Relaxed structures from a DFT study of interstitial H in Sb2Se3 (Pnma)

They can include metastable forms and reference structures, such as a clean host or a free molecule. Learned potentials proposed many of the starting structures, and made any amorphous part.

A periodic cell (HSb24Se36, charge +1), relaxed in r2SCAN+rVV10 with forces of up to 0.15 eV/Å left:
61
Lattice="0 0 -11.609 0 -11.9659 0 -12.0115 0 0" pbc="T T T"
Sb -4.237 -8.935 -11.223
Sb -4.243 -1.02 -11.217
Se -10.465 -9.005 -10.998
Se -10.475 -5.025 -10.981
Sb -4.201 -4.972 -11.029
Se -10.469 -1.045 -10.993
Se -6.609 -8.964 -10.128
Se -6.644 -4.998 -10.123
Se -6.613 -1.005 -10.116
Sb -11.632 -11.001 -9.639
Sb -11.67 -7.018 -9.646
Sb -11.674 -3.023 -9.646
Se -3.397 -10.967 -9.421
Se -3.463 -6.981 -9.325
Se -3.469 -2.981 -9.315
Se -9.483 -10.982 -8.068
Se -9.506 -6.995 -8.057
Se -9.509 -3.007 -8.058
Sb -5.572 -10.925 -7.996
Sb -5.657 -6.962 -7.726
Sb -5.669 -2.943 -7.722
Se -0.657 -8.98 -7.308
Se -0.646 -4.984 -7.299
Se -0.661 -0.987 -7.314
Se -4.501 -8.981 -6.443
Se -4.469 -4.951 -6.406
Se -4.543 -0.917 -6.422
Sb -10.29 -8.966 -6.283
Sb -10.292 -1.035 -6.288
Sb -10.286 -5.002 -6.237
Sb -1.769 -10.949 -5.368
Sb -1.755 -6.953 -5.377
Sb -1.759 -2.978 -5.379
Se -7.523 -7.016 -5.16
Se -7.534 -3.032 -5.152
Se -7.492 -11.032 -5.127
Se -11.414 -10.971 -4.298
Se -11.382 -6.983 -4.332
Se -11.385 -2.992 -4.336
H -8.664 -10.934 -4.212
Sb -6.362 -5.019 -3.843
Sb -6.302 -8.887 -3.663
Sb -6.322 -1.153 -3.651
Se -2.524 -8.953 -3.564
Se -2.513 -4.971 -3.564
Se -2.524 -0.993 -3.564
Se -8.533 -8.975 -2.227
Se -8.546 -4.996 -2.246
Se -8.542 -1.022 -2.206
Sb -0.354 -8.94 -2.002
Sb -0.355 -4.952 -1.995
Sb -0.356 -0.965 -2.003
Se -5.36 -10.976 -1.487
Se -5.375 -6.994 -1.533
Se -5.377 -3.001 -1.509
Se -1.528 -10.931 -0.645
Se -1.535 -6.938 -0.629
Se -1.536 -2.961 -0.629
Sb -7.738 -10.981 -0.385
Sb -7.755 -6.954 -0.43
Sb -7.754 -3.049 -0.411

A periodic cell (HSb24Se36, charge -1), relaxed in r2SCAN+rVV10 with forces of up to 0.24 eV/Å left:
61
Lattice="0 0 -11.609 0 -11.9659 0 -12.0115 0 0" pbc="T T T"
Sb -4.22 -8.935 -11.067
Se -10.444 -4.9 -11.101
Sb -4.274 -4.931 -11.138
Sb -4.263 -0.968 -11.136
Se -10.5 -8.995 -10.983
Se -10.434 -1.043 -11.027
H -1.41 -8.874 -10.193
Se -6.631 -8.963 -10.064
Se -6.669 -4.966 -10.085
Se -6.635 -0.985 -10.061
Sb -0.399 -7.43 -9.954
Sb -11.667 -11.032 -9.772
Sb -11.666 -3.061 -9.81
Se -3.462 -10.953 -9.304
Se -3.533 -6.919 -9.296
Se -3.46 -2.971 -9.324
Se -9.498 -10.978 -8.112
Se -9.524 -6.962 -8.086
Se -9.51 -3.004 -8.086
Sb -5.66 -10.939 -7.757
Sb -5.635 -2.949 -7.744
Sb -5.747 -6.938 -7.64
Se -0.66 -0.973 -7.25
Se -0.628 -8.985 -7.25
Se -0.652 -4.964 -7.233
Sb -10.189 -8.893 -6.383
Se -4.478 -8.921 -6.397
Se -4.46 -4.941 -6.388
Se -4.46 -0.948 -6.403
Sb -10.214 -5.07 -6.343
Sb -10.253 -1.038 -6.334
Sb -1.741 -10.982 -5.365
Sb -1.697 -6.921 -5.368
Sb -1.702 -3.022 -5.378
Se -7.538 -10.995 -5.148
Se -7.48 -6.995 -5.116
Se -7.515 -3.025 -5.133
Se -11.329 -6.987 -4.312
Se -11.362 -2.944 -4.283
Se -11.412 -10.962 -4.223
Sb -6.348 -9.023 -3.773
Sb -6.371 -1.022 -3.77
Sb -6.285 -4.98 -3.746
Se -2.521 -8.951 -3.554
Se -2.45 -4.97 -3.527
Se -2.539 -0.985 -3.54
Se -8.532 -8.975 -2.213
Se -8.498 -5.005 -2.238
Se -8.545 -0.988 -2.229
Sb -0.305 -9.034 -2.148
Sb -0.336 -0.97 -2.1
Sb -0.213 -4.88 -1.946
Se -5.354 -6.978 -1.452
Se -5.37 -2.971 -1.463
Se -5.351 -10.963 -1.446
Se -1.56 -6.906 -0.761
Se -1.491 -10.944 -0.651
Se -1.529 -2.964 -0.63
Sb -7.731 -11.012 -0.402
Sb -7.73 -7.009 -0.388
Sb -7.8 -3.075 -0.412

A periodic cell (HSb24Se36, atomic moments summing to 0.7 μB), relaxed in r2SCAN+rVV10 with forces of up to 0.25 eV/Å left:
61
Lattice="0 0 -11.609 0 -11.9659 0 -12.0115 0 0" pbc="T T T"
Sb -4.241 -8.934 -11.066
Se -10.444 -4.899 -11.079
Sb -4.277 -4.93 -11.134
Sb -4.271 -0.969 -11.125
Se -10.421 -1.021 -10.998
Se -10.489 -8.963 -10.947
H -1.434 -8.888 -10.213
Se -6.64 -8.966 -10.06
Se -6.661 -4.966 -10.08
Sb -0.444 -7.432 -9.954
Se -6.637 -0.984 -10.05
Sb -11.686 -11.009 -9.769
Sb -11.689 -3.05 -9.814
Se -3.455 -10.953 -9.307
Se -3.526 -6.921 -9.301
Se -3.448 -2.972 -9.323
Se -9.5 -10.961 -8.108
Se -9.526 -6.931 -8.098
Se -9.513 -3.003 -8.102
Sb -5.645 -10.937 -7.746
Sb -5.623 -2.949 -7.742
Sb -5.732 -6.939 -7.625
Se -0.648 -8.978 -7.264
Se -0.683 -4.967 -7.257
Se -0.666 -0.976 -7.263
Sb -10.22 -8.873 -6.405
Se -4.467 -8.921 -6.38
Sb -10.261 -5.019 -6.368
Se -4.453 -4.944 -6.373
Se -4.454 -0.951 -6.389
Sb -10.265 -1.017 -6.34
Sb -1.723 -10.997 -5.36
Sb -1.697 -6.935 -5.356
Sb -1.701 -3.028 -5.381
Se -7.541 -10.999 -5.157
Se -7.489 -7.004 -5.127
Se -7.521 -3.034 -5.146
Se -11.316 -6.981 -4.302
Se -11.338 -2.966 -4.294
Se -11.375 -10.964 -4.235
Sb -6.36 -9.026 -3.773
Sb -6.299 -4.982 -3.752
Sb -6.383 -1.025 -3.776
Se -2.493 -8.967 -3.541
Se -2.434 -4.974 -3.519
Se -2.504 -0.993 -3.532
Se -8.544 -8.973 -2.212
Se -8.507 -5.004 -2.237
Se -8.555 -0.992 -2.228
Sb -0.281 -9.044 -2.135
Sb -0.313 -0.991 -2.079
Sb -0.213 -4.899 -1.932
Se -5.349 -10.968 -1.454
Se -5.354 -6.98 -1.459
Se -5.362 -2.973 -1.472
Se -1.564 -6.924 -0.777
Se -1.469 -10.966 -0.655
Se -1.524 -2.965 -0.635
Sb -7.729 -11.008 -0.412
Sb -7.726 -7.007 -0.396
Sb -7.784 -3.068 -0.42

A periodic cell (HSb24Se36, charge +1), relaxed in r2SCAN+rVV10 with forces of up to 0.38 eV/Å left:
61
Lattice="0 0 -11.609 0 -11.9659 0 -12.0115 0 0" pbc="T T T"
Sb -4.205 -8.923 -11.242
Sb -4.217 -1.033 -11.23
Se -10.444 -9.003 -10.987
Se -10.458 -5.022 -10.982
Sb -4.179 -4.976 -11.025
Se -10.45 -1.042 -10.983
Se -6.571 -8.97 -10.121
Se -6.618 -5.001 -10.106
Se -6.575 -1.004 -10.104
Sb -11.615 -10.998 -9.642
Sb -11.644 -7.01 -9.634
Sb -11.652 -3.02 -9.635
Se -3.328 -10.963 -9.463
Se -3.447 -6.984 -9.323
Se -3.453 -2.988 -9.315
Se -9.474 -10.972 -8.039
Sb -5.476 -10.935 -8.023
Se -9.489 -6.987 -8.044
Se -9.494 -3 -8.045
Sb -5.641 -6.965 -7.721
Sb -5.652 -2.95 -7.714
Se -0.66 -8.965 -7.301
Se -0.638 -4.976 -7.292
Se -0.666 -0.982 -7.312
Se -4.478 -8.981 -6.439
Se -4.452 -4.956 -6.398
Se -4.504 -0.93 -6.428
Sb -10.293 -8.971 -6.262
Sb -10.301 -1.015 -6.264
Sb -10.271 -4.99 -6.244
H -6.893 -11.079 -6.104
Sb -1.76 -10.937 -5.372
Sb -1.741 -6.944 -5.367
Sb -1.75 -2.967 -5.371
Se -7.516 -7.024 -5.155
Se -7.517 -3.03 -5.146
Se -7.75 -11.022 -4.861
Se -11.397 -10.963 -4.315
Se -11.374 -6.972 -4.311
Se -11.378 -2.986 -4.321
Sb -6.35 -5.023 -3.843
Sb -6.319 -8.905 -3.653
Se -2.519 -8.947 -3.559
Se -2.509 -4.961 -3.554
Sb -6.331 -1.139 -3.628
Se -2.523 -0.981 -3.561
Se -8.53 -8.986 -2.197
Se -8.524 -4.996 -2.235
Se -8.537 -1.02 -2.176
Sb -0.344 -8.929 -2.012
Sb -0.345 -4.946 -2.001
Sb -0.352 -0.962 -2.012
Se -5.357 -10.98 -1.479
Se -5.367 -6.995 -1.536
Se -5.374 -3.004 -1.511
Se -1.505 -10.921 -0.637
Se -1.513 -6.935 -0.625
Se -1.518 -2.945 -0.624
Sb -7.725 -10.982 -0.352
Sb -7.74 -6.962 -0.421
Sb -7.744 -3.056 -0.398

A periodic cell (HSb24Se36, charge -1), relaxed in r2SCAN+rVV10 with forces of up to 0.23 eV/Å left:
61
Lattice="0 0 -11.609 0 -11.9659 0 -12.0115 0 0" pbc="T T T"
Sb -4.266 -8.983 -11.212
Sb -4.267 -4.976 -11.232
Sb -4.209 -1.042 -11.222
Se -10.512 -9.007 -11.005
Se -10.464 -1.026 -11.013
Se -10.439 -5 -10.883
Se -6.649 -8.963 -10.178
Se -6.643 -4.978 -10.174
Se -6.638 -0.972 -10.161
Sb -11.656 -11.006 -9.55
Sb -11.774 -2.925 -9.632
Sb -11.7 -7.08 -9.485
Se -3.447 -10.941 -9.397
Se -3.47 -6.964 -9.409
Se -3.507 -2.981 -9.391
Se -9.449 -10.981 -8.119
Se -9.482 -7.003 -8.097
Se -9.52 -3 -8.128
Sb -5.628 -10.922 -7.858
Sb -5.654 -6.943 -7.856
Sb -5.709 -2.921 -7.863
Se -0.587 -9.003 -7.422
Se -0.648 -4.99 -7.381
Se -0.613 -0.985 -7.399
Se -4.467 -8.921 -6.485
Se -4.516 -4.927 -6.502
Se -4.48 -0.957 -6.493
Sb -10.263 -9.024 -6.267
Sb -10.3 -4.984 -6.27
Sb -10.279 -1.075 -6.283
Sb -1.742 -10.961 -5.269
Sb -1.822 -6.878 -5.287
Sb -1.771 -3.038 -5.278
Se -7.536 -10.988 -5.226
Se -7.532 -6.99 -5.224
Se -7.538 -3.011 -5.234
Se -11.371 -6.983 -4.465
Se -11.332 -10.974 -4.377
Se -11.326 -2.999 -4.42
Sb -6.272 -5.007 -3.958
Sb -6.337 -9 -3.879
Sb -6.358 -1.014 -3.882
Se -2.456 -4.963 -3.566
Se -2.473 -8.949 -3.544
Se -2.47 -1.005 -3.535
Se -8.529 -8.968 -2.321
Se -8.47 -4.933 -2.321
Se -8.537 -0.99 -2.305
Sb -0.275 -8.959 -1.828
Sb -0.306 -1.023 -1.791
Se -5.354 -10.952 -1.566
Se -5.355 -6.958 -1.568
H -10.69 -6.858 -1.568
Sb -11.661 -5.365 -1.628
Se -5.331 -2.966 -1.534
Se -1.537 -6.949 -0.655
Se -1.552 -10.932 -0.64
Sb -7.76 -6.965 -0.556
Sb -7.728 -10.967 -0.493
Sb -7.727 -2.952 -0.486
Se -1.58 -2.814 -0.497

A periodic cell (HSb24Se36, charge -1), relaxed in r2SCAN+rVV10 with forces of up to 0.27 eV/Å left:
61
Lattice="0 0 -11.609 0 -11.9659 0 -12.0115 0 0" pbc="T T T"
Sb -4.213 -9.007 -11.141
Se -10.373 -5.194 -11.119
Sb -4.218 -5.057 -11.147
Sb -4.173 -1.045 -11.084
Se -10.398 -9.061 -10.978
Se -10.405 -1.05 -10.986
Se -6.589 -9.026 -10.068
Se -6.61 -5.043 -10.087
Se -6.577 -1.057 -10.064
Sb -0.256 -2.672 -10.034
H -1.174 -1.129 -10.032
Sb -11.744 -11.032 -9.857
Sb -11.651 -6.998 -9.84
Se -3.43 -11.01 -9.308
Se -3.424 -7.026 -9.324
Se -3.484 -3.078 -9.307
Se -9.482 -11.034 -8.104
Se -9.466 -7 -8.107
Se -9.514 -3.032 -8.079
Sb -5.613 -10.978 -7.736
Sb -5.593 -6.998 -7.736
Sb -5.663 -3.01 -7.672
Se -0.633 -8.996 -7.237
Se -0.629 -5.003 -7.195
Se -0.58 -1.028 -7.144
Sb -10.201 -9.027 -6.393
Se -4.407 -8.988 -6.399
Sb -10.178 -4.978 -6.359
Se -4.406 -5.004 -6.391
Se -4.411 -1.017 -6.401
Sb -10.116 -1.106 -6.342
Sb -1.673 -10.958 -5.353
Sb -1.649 -3.014 -5.351
Sb -1.674 -6.936 -5.316
Se -7.471 -11.056 -5.142
Se -7.47 -7.054 -5.14
Se -7.434 -3.089 -5.124
Se -11.342 -10.963 -4.203
Se -11.33 -7.026 -4.225
Se -11.302 -3.024 -4.238
Sb -6.313 -9.05 -3.782
Sb -6.242 -5.088 -3.771
Sb -6.293 -1.071 -3.775
Se -2.503 -8.994 -3.502
Se -2.455 -5.001 -3.493
Se -2.487 -1.004 -3.524
Se -8.49 -9.035 -2.231
Se -8.438 -5.036 -2.24
Se -8.476 -1.048 -2.222
Sb -0.24 -0.946 -2.187
Sb -0.281 -8.964 -2.088
Sb -0.184 -5.086 -2.021
Se -5.301 -11.017 -1.461
Se -5.322 -7.039 -1.467
Se -5.3 -3.036 -1.463
Se -1.522 -3.008 -0.769
Se -1.432 -10.974 -0.631
Se -1.477 -6.987 -0.608
Sb -7.677 -11 -0.416
Sb -7.74 -6.986 -0.404
Sb -7.675 -3.046 -0.403

A periodic cell (HSb24Se36, charge +1), relaxed in r2SCAN+rVV10 with forces of up to 0.30 eV/Å left:
61
Lattice="0 0 -11.609 0 -11.9659 0 -12.0115 0 0" pbc="T T T"
Sb -4.216 -8.988 -11.267
Sb -4.21 -4.923 -11.266
Sb -4.178 -0.974 -11.064
Se -10.453 -9.023 -11.018
Se -10.452 -5.021 -11.016
Se -10.464 -1.039 -11.012
Se -6.574 -8.968 -10.135
Se -6.573 -4.971 -10.138
Se -6.62 -0.993 -10.146
Sb -11.659 -11.002 -9.672
Sb -11.623 -7.016 -9.679
Sb -11.656 -3.026 -9.669
Se -3.33 -6.964 -9.486
Se -3.448 -10.956 -9.352
Se -3.45 -2.976 -9.355
Se -9.5 -10.984 -8.08
Se -9.48 -6.994 -8.073
Se -9.499 -3.005 -8.079
Sb -5.48 -6.933 -8.048
Sb -5.643 -10.914 -7.756
Sb -5.644 -2.966 -7.753
Se -0.669 -8.968 -7.338
Se -0.665 -4.985 -7.334
Se -0.646 -0.994 -7.326
Se -4.501 -8.902 -6.458
Se -4.481 -4.977 -6.469
Se -4.461 -0.956 -6.425
Sb -10.301 -9.004 -6.297
Sb -10.297 -4.991 -6.295
Sb -10.279 -1.012 -6.28
H -6.926 -7.005 -6.16
Sb -1.756 -10.949 -5.404
Sb -1.765 -6.957 -5.406
Sb -1.75 -2.964 -5.404
Se -7.525 -10.991 -5.173
Se -7.526 -3.019 -5.181
Se -7.756 -7.013 -4.901
Se -11.385 -10.971 -4.35
Se -11.404 -6.98 -4.347
Se -11.382 -2.991 -4.346
Sb -6.353 -1.019 -3.877
Sb -6.332 -9.102 -3.671
Sb -6.338 -4.899 -3.669
Se -2.526 -8.964 -3.592
Se -2.527 -4.966 -3.592
Se -2.516 -0.981 -3.588
Se -8.528 -0.995 -2.261
Se -8.537 -8.974 -2.212
Se -8.542 -4.981 -2.214
Sb -0.354 -8.944 -2.047
Sb -0.354 -4.946 -2.049
Sb -0.352 -0.963 -2.04
Se -5.371 -2.998 -1.562
Se -5.372 -10.959 -1.548
Se -5.356 -6.973 -1.501
Se -1.521 -10.93 -0.66
Se -1.511 -6.941 -0.671
Se -1.52 -2.952 -0.659
Sb -7.742 -11.015 -0.435
Sb -7.725 -6.981 -0.373
Sb -7.743 -2.95 -0.442

A periodic cell (HSb24Se36, charge +1), relaxed in r2SCAN+rVV10 with forces of up to 0.36 eV/Å left:
61
Lattice="0 0 -11.609 0 -11.9659 0 -12.0115 0 0" pbc="T T T"
H -0.94 -6.78 -11.296
Sb -4.312 -8.957 -11.151
Sb -4.331 -4.955 -11.162
Sb -4.293 -0.974 -11.163
Se -10.522 -8.967 -10.963
Se -10.557 -5.031 -10.972
Se -10.509 -1.018 -10.996
Se -6.687 -8.959 -10.099
Se -6.695 -4.965 -10.092
Se -6.668 -0.975 -10.098
Sb -11.724 -10.97 -9.701
Sb -11.735 -3.026 -9.689
Se -3.471 -10.943 -9.366
Sb -11.556 -7.004 -9.39
Se -3.47 -6.958 -9.378
Se -3.477 -2.966 -9.368
Se -9.534 -10.956 -8.089
Se -9.539 -2.983 -8.096
Se -9.407 -6.973 -7.96
Sb -5.635 -10.922 -7.783
Sb -5.619 -6.932 -7.765
Sb -5.637 -2.941 -7.784
Se -0.613 -8.953 -7.283
Se -0.615 -4.966 -7.306
Se -0.666 -0.958 -7.29
Se -4.466 -8.925 -6.409
Se -4.468 -4.927 -6.417
Sb -10.238 -0.99 -6.38
Se -4.48 -0.942 -6.413
Sb -10.253 -9.016 -6.181
Sb -10.262 -4.933 -6.192
Sb -1.772 -10.963 -5.376
Sb -1.745 -6.948 -5.446
Sb -1.78 -2.899 -5.402
Se -7.568 -10.975 -5.195
Se -7.554 -6.992 -5.187
Se -7.568 -3.008 -5.198
Se -11.398 -10.936 -4.285
Se -11.386 -6.952 -4.328
Se -11.411 -2.968 -4.314
Sb -6.411 -8.991 -3.811
Sb -6.42 -4.984 -3.804
Sb -6.43 -1.006 -3.803
Se -2.515 -8.934 -3.596
Se -2.538 -4.937 -3.631
Se -2.513 -0.96 -3.566
Se -8.585 -8.963 -2.245
Sb -0.295 -9.017 -2.151
Se -8.595 -4.972 -2.244
Sb -0.339 -4.824 -2.183
Se -8.597 -0.986 -2.248
Sb -0.336 -0.946 -1.952
Se -5.408 -10.957 -1.509
Se -5.427 -6.958 -1.493
Se -5.416 -2.971 -1.503
Se -1.759 -6.908 -0.949
Se -1.528 -10.905 -0.669
Se -1.55 -2.928 -0.675
Sb -7.778 -10.968 -0.433
Sb -7.799 -6.979 -0.432
Sb -7.794 -2.988 -0.438

A periodic cell (HSb24Se36, charge -1), relaxed in r2SCAN+rVV10 with forces of up to 0.29 eV/Å left:
61
Lattice="0 0 -11.609 0 -11.9659 0 -12.0115 0 0" pbc="T T T"
Sb -4.297 -8.929 -11.237
Sb -4.242 -4.998 -11.223
Sb -4.298 -0.976 -11.216
Se -10.499 -5.012 -11.026
Se -10.542 -1.034 -11.008
Se -10.469 -8.989 -10.886
Se -6.672 -8.937 -10.173
Se -6.668 -4.93 -10.167
Se -6.678 -0.956 -10.177
Sb -11.804 -6.91 -9.646
Sb -11.689 -3.029 -9.553
Sb -11.723 -11.073 -9.485
Se -3.501 -10.921 -9.412
Se -3.54 -6.938 -9.391
Se -3.48 -2.937 -9.4
Se -9.505 -10.992 -8.099
Se -9.555 -6.99 -8.129
Se -9.481 -3.005 -8.127
Sb -5.682 -10.908 -7.86
Sb -5.743 -6.88 -7.866
Sb -5.661 -2.92 -7.857
Se -0.674 -8.978 -7.384
Se -0.643 -4.973 -7.398
Se -0.618 -1.027 -7.427
Se -4.549 -8.884 -6.506
Se -4.51 -4.917 -6.494
Se -4.495 -0.92 -6.487
Sb -10.328 -8.982 -6.272
Sb -10.305 -5.066 -6.288
Sb -10.291 -1.051 -6.272
Sb -1.845 -10.87 -5.291
Sb -1.801 -7.032 -5.289
Sb -1.762 -2.987 -5.277
Se -7.564 -10.953 -5.226
Se -7.571 -6.97 -5.238
Se -7.567 -2.981 -5.232
Se -11.394 -10.977 -4.468
Se -11.354 -6.986 -4.43
Se -11.358 -2.992 -4.375
Sb -6.309 -8.966 -3.958
Sb -6.39 -4.974 -3.889
Sb -6.366 -0.997 -3.884
Se -2.485 -8.952 -3.576
Se -2.507 -4.994 -3.545
Se -2.504 -0.969 -3.549
Se -8.505 -8.896 -2.321
Se -8.566 -4.947 -2.306
Se -8.558 -0.962 -2.325
Sb -0.347 -5.009 -1.812
Sb -0.31 -0.985 -1.834
Se -5.386 -10.915 -1.57
H -10.712 -10.839 -1.572
Sb -11.695 -9.348 -1.63
Se -5.383 -2.945 -1.567
Se -5.36 -6.924 -1.542
Se -1.565 -10.938 -0.651
Sb -7.79 -10.927 -0.557
Se -1.588 -2.956 -0.645
Sb -7.754 -6.91 -0.488
Se -1.605 -6.796 -0.501
Sb -7.758 -2.957 -0.498

A periodic cell (HSb48Se72, charge +1), relaxed in r2SCAN+rVV10 with forces of up to 0.27 eV/Å left:
121
Lattice="0 11.9659 11.609 0 11.9659 -11.609 -12.0115 0 11.609" pbc="T T T"
Se -0.631 10.965 -7.291
Se -0.632 14.95 -7.29
Sb -1.731 8.956 -5.345
Sb -1.735 12.957 -5.336
Sb -6.345 10.968 -3.817
Se -2.526 6.971 -3.54
Se -2.523 10.958 -3.539
Se -2.525 14.955 -3.539
Se -8.516 10.969 -2.241
Sb -0.358 2.98 -1.972
Sb -0.357 6.968 -1.975
Sb -0.348 10.956 -1.984
Sb -0.347 14.952 -1.989
Sb -0.357 18.939 -1.975
Se -5.344 8.977 -1.46
Se -5.339 12.952 -1.468
Se -5.349 16.934 -1.466
Se -1.528 4.976 -0.604
Se -1.527 8.959 -0.607
Se -1.516 12.957 -0.627
Se -1.527 16.953 -0.608
Se -1.528 20.935 -0.603
Sb -7.75 8.976 -0.448
Sb -7.735 12.952 -0.42
Sb -4.244 10.935 0.392
Sb -4.244 14.981 0.392
Sb -4.216 7.023 0.541
Sb -4.223 18.9 0.531
Se -10.457 10.963 0.634
Se -6.639 6.962 1.501
Se -6.603 10.969 1.507
Se -6.605 14.944 1.505
Sb -11.625 12.961 2.003
Se -3.39 12.958 2.207
Se -3.461 4.979 2.292
Se -3.474 8.968 2.296
Se -3.48 16.951 2.288
Se -3.466 20.933 2.29
Se -9.46 8.966 3.569
Se -9.453 12.958 3.559
Sb -5.561 12.963 3.619
Se -9.463 16.951 3.57
Sb -5.647 4.986 3.85
Sb -5.666 8.99 3.894
Sb -5.662 16.928 3.894
Sb -5.65 20.935 3.851
Se -0.632 6.974 4.322
Se -0.643 10.97 4.319
Se -0.643 14.946 4.32
Se -0.631 18.938 4.323
Se -4.458 2.978 5.19
Se -4.461 6.971 5.206
Se -4.509 10.992 5.189
Se -4.505 14.925 5.19
Se -4.461 18.943 5.203
Se -4.458 22.934 5.188
Sb -10.26 10.934 5.339
Sb -10.261 14.982 5.34
Sb -10.267 6.96 5.387
Sb -10.267 18.96 5.386
Sb -1.734 4.993 6.266
Sb -1.744 8.975 6.251
Sb -1.753 12.958 6.255
Sb -1.747 16.94 6.253
Se -7.535 0.986 6.438
Se -7.542 4.945 6.435
Se -7.544 20.961 6.433
Se -7.506 8.935 6.495
Se -7.48 12.953 6.518
Se -7.502 16.975 6.495
Se -11.373 4.976 7.305
Se -11.359 8.966 7.311
Se -11.362 16.951 7.311
Se -11.382 12.957 7.353
H -8.665 12.958 7.387
Sb -6.344 2.966 7.794
Sb -6.344 6.919 7.793
Sb -6.343 18.985 7.792
Sb -6.297 10.823 8.006
Sb -6.291 15.081 8.012
Se -2.527 6.98 8.069
Se -2.532 10.958 8.067
Se -2.531 14.957 8.069
Se -8.521 2.969 9.364
Se -8.518 6.939 9.377
Se -8.534 10.948 9.408
Se -8.531 14.959 9.409
Se -8.518 18.97 9.379
Sb -0.362 10.961 9.638
Se -5.38 8.954 10.092
Se -5.358 12.955 10.144
Se -5.378 16.953 10.094
Se -1.535 12.957 11
Sb -7.755 4.958 11.155
Sb -7.738 8.913 11.227
Sb -7.732 12.95 11.234
Sb -7.738 16.99 11.225
Sb -4.242 10.957 12.09
Sb -4.238 14.956 12.091
Se -10.457 2.988 12.241
Se -10.46 10.959 12.246
Se -10.458 14.959 12.244
Se -10.46 6.979 12.254
Se -10.46 18.941 12.253
Se -6.642 6.98 13.108
Se -6.639 10.953 13.121
Se -6.636 14.96 13.119
Sb -11.64 4.981 13.598
Sb -11.649 8.974 13.612
Sb -11.628 12.962 13.6
Sb -11.646 16.949 13.608
Sb -11.64 20.941 13.601
Se -3.482 12.953 13.875
Se -9.476 8.972 15.176
Se -9.471 12.957 15.176
Se -9.478 16.944 15.178
Sb -5.659 12.96 15.462
Sb -10.272 10.965 16.982
Sb -10.273 14.951 16.982
Se -11.371 8.975 18.916
Se -11.383 12.958 18.915

A periodic cell (HSb48Se72, charge -1), relaxed in r2SCAN+rVV10 with forces of up to 0.19 eV/Å left:
121
Lattice="0 11.9659 11.609 0 11.9659 -11.609 -12.0115 0 11.609" pbc="T T T"
Se -0.635 14.95 -7.355
Se -0.661 10.96 -7.331
Sb -1.719 8.889 -5.465
Sb -1.753 12.894 -5.441
Sb -6.357 10.979 -3.847
Se -2.525 6.947 -3.617
Se -2.557 10.964 -3.619
Se -2.54 14.955 -3.616
Se -8.536 10.984 -2.305
Sb -0.325 14.84 -2.183
Sb -0.375 3.002 -2.068
Sb -0.368 6.962 -2.066
Sb -0.383 10.895 -2.114
Sb -0.201 19.036 -1.948
Se -5.38 8.975 -1.552
Se -5.356 12.96 -1.521
Se -5.36 16.957 -1.539
Se -1.565 16.981 -0.83
Se -1.537 4.981 -0.665
Se -1.537 8.94 -0.672
Se -1.501 12.926 -0.703
Se -1.543 20.965 -0.698
Sb -7.801 8.931 -0.502
Sb -7.741 12.952 -0.471
Sb -4.271 6.996 0.389
Sb -4.271 10.965 0.378
Sb -4.241 14.959 0.431
Sb -4.276 18.981 0.385
Se -10.466 11.028 0.548
Se -6.668 6.979 1.433
H -1.39 15.045 1.391
Se -6.643 10.963 1.454
Se -6.635 14.962 1.46
Sb -0.39 16.463 1.573
Sb -11.654 12.978 1.933
Se -3.506 4.999 2.213
Se -3.486 8.965 2.204
Se -3.475 12.955 2.207
Se -3.539 16.999 2.211
Se -3.478 20.966 2.199
Se -9.502 8.945 3.435
Se -9.489 12.934 3.505
Se -9.481 16.946 3.519
Sb -5.664 12.957 3.744
Sb -5.698 4.993 3.787
Sb -5.658 8.975 3.774
Sb -5.653 20.954 3.762
Sb -5.709 16.957 3.855
Se -0.624 6.981 4.273
Se -0.634 10.975 4.255
Se -0.608 14.94 4.301
Se -0.661 18.947 4.29
Se -4.474 3.005 5.128
Se -4.478 6.977 5.131
Se -4.471 10.966 5.115
Se -4.469 14.959 5.114
Se -4.46 18.961 5.12
Se -4.467 22.949 5.121
Sb -10.218 6.889 5.189
Sb -10.267 10.87 5.254
Sb -10.278 14.951 5.31
Sb -10.254 18.963 5.318
Sb -1.685 16.947 6.135
Sb -1.736 5.014 6.235
Sb -1.737 8.964 6.226
Sb -1.731 12.971 6.206
Se -7.534 1.01 6.391
Se -7.505 4.993 6.408
Se -7.541 8.968 6.384
Se -7.541 12.966 6.377
Se -7.51 16.967 6.387
Se -7.515 20.95 6.387
Se -11.346 4.978 7.248
Se -11.393 8.972 7.276
Se -11.401 12.95 7.285
Se -11.353 16.938 7.258
Sb -6.36 10.966 7.722
Sb -6.339 2.993 7.754
Sb -6.321 6.986 7.754
Sb -6.352 14.943 7.753
Sb -6.314 18.972 7.763
Se -2.478 6.989 8.025
Se -2.542 10.96 8.011
Se -2.535 14.954 7.998
Se -8.516 2.989 9.317
Se -8.515 6.98 9.308
Se -8.532 10.964 9.29
Se -8.535 14.958 9.293
Se -8.505 18.942 9.285
Sb -0.343 11.031 9.518
Se -5.364 8.997 10.07
Se -5.373 12.973 10.053
Se -5.377 16.95 10.066
Se -1.533 12.976 10.93
Sb -7.747 4.985 11.111
Sb -7.748 8.963 11.122
Sb -7.754 12.941 11.093
Sb -7.753 16.937 11.135
Sb -4.259 10.999 12.012
Sb -4.261 14.988 12.018
Se -10.468 19.083 12.031
Se -10.464 2.998 12.199
Se -10.461 6.964 12.199
Se -10.438 10.899 12.165
Se -10.485 14.929 12.171
Se -6.66 14.967 13.047
Se -6.658 7.003 13.051
Se -6.648 10.987 13.051
Sb -11.64 12.9 13.428
Sb -11.666 20.924 13.355
Sb -11.656 4.977 13.552
Sb -11.641 8.953 13.555
Se -3.486 12.986 13.822
Se -9.525 16.975 15.041
Se -9.473 8.982 15.128
Se -9.469 12.976 15.058
Sb -5.662 12.975 15.399
Sb -10.162 15.063 16.775
Sb -10.275 11.027 16.915
Se -11.35 9 18.857
Se -11.384 12.953 18.905
